[PBE+D3] CaWO4 (I41/a) (remark: the highest of several in any direction): wavenumber of the LO mode at the zone centre = 878 cm⁻¹
[vdW-DF-cx] Heusler Ru2MnGe: atomic volume = 13.1 Å³/atom
[HSE06] fcc Au: Debye temperature (ΘD) = 146 K; vs expt.: Debye temperature 170 K (fcc)
[PBE] rhombohedral AsI3 (R-3) (remark: it relaxed far from the starting structure): atomic volume = 43.7 Å³/atom; vs expt.: volume 40.19 Å³/atom (diffraction)
[r2SCANh] tetragonal KAg2SbS4 (I-42m): calculated Eg = 1.44 eV
[HSE06] tetragonal Be4B (P4/nmm): E_f = -0.02 eV per atom; vs expt.: formation enthalpy -18.8 kcal/mol (298 K)
[HSE06+D3] orthorhombic MnNb2O6 (Pbcn) (remark: D3 may have made this false): εs = 21.9; vs expt.: static permittivity 20.9 (ceramic, at 6.8 GHz)
[BLYP] YAlO3 perovskite: elastic stiffness coefficient c33 = 343 GPa, elastic stiffness coefficient c44 = 126 GPa, elastic stiffness coefficient c66 = 149 GPa
[PBE+U] double perovskite Ba2NiWO6 (remark: in its own antiferromagnetic order): net magnetic moment μ = 0.00 μ_B/atom
[revPBE+D3] Cu2CoSnS4 (I-42m) (remark: D3 may have made this false; in its own antiferromagnetic order): net magnetic moment μ = 0.00 μ_B/atom
[HSE06] BaYb2CuO5 (Pnma): calculated Eg = 3.19 eV
[optB88-vdW] Sb2O3 (Fd-3m): a = 11.217 Å; vs expt.: a = 11.16 Å (D6_1 (cubic), diffraction)
[BLYP] B2 TiRu: atomic volume = 15.2 Å³/atom; vs expt.: volume 14.47 Å³/atom (diffraction)
[PBEsol] Cu3Au-type PdCu3: atomic volume = 12.2 Å³/atom; vs expt.: volume 12.56 Å³/atom (diffraction)
[r²SCAN] GaV4S8 (F-43m): bulk modulus = 81 GPa; vs expt.: bulk modulus 116.3 GPa (single crystal, 295 K, single-crystal synchrotron X-ray diffraction in a diamond anvil cell)
[RPBE] Cs2AgInCl6 double perovskite: atomic volume = 33.2 Å³/atom; vs expt.: volume 28.68 Å³/atom (213 K, diffraction)